Calculated properties

Q: What does HSEsol give for perovskite samarium scandium oxide?
A: The incompressibility is 188 GPa.

Task: estimate the revPBE result for Nowotny–Juza lithium zinc nitride.
Answer: formation enthalpy -0.15 eV per atom
In experiments on LiZnN (F-43m), the formation enthalpy is -137 kJ/mol (powder, high-temperature oxide melt drop solution calorimetry).

Q: What does HSE06 hybrid DFT give for magnetoplumbite (lead hexaferrite) (at the r2SCAN+U geometry)?
A: The calculated band gap is 2.78 eV.
Experimentally, PbFe12O19 (P63/mmc) has a band gap of 2.3 eV (n-type electrode).

Q: What does revPBE+D3 give for Bi12SiO20 [I23]?
A: The incompressibility is 63 GPa.
In experiments on Bi12SiO20 (I23), the bulk modulus is 63 GPa (powder, synchrotron X-ray diffraction under pressure).

Q: What does LAK give for Ba$_{3}$Se$_{7}$Th [Imm2]?
A: The average volume per atom is 33.4 Å3/atom.

Q: What does rev-vdW-DF2 give for LaV2Al20 [Fd-3m]?
A: The magnetic moment is 0.00 μB per atom.

Task: estimate the HISS result for γ-germanium(IV) nitride [Fd$\bar{3}$m] (geometry: r2SCAN).
Answer: calculated band gap 4.04 eV

Task: estimate the vdW-DF2 result for Ba2BiInS5 [Cmc21].
Answer: a-axis lattice constant 4.300 Å, unit-cell parameter b 19.077 Å and unit-cell edge length c 13.175 Å
When Ba2BiInS5 (Cmc21) is measured, a = 4.253, b = 18.252, c = 12.685 Å (293 K, diffraction, on the paper's own axes).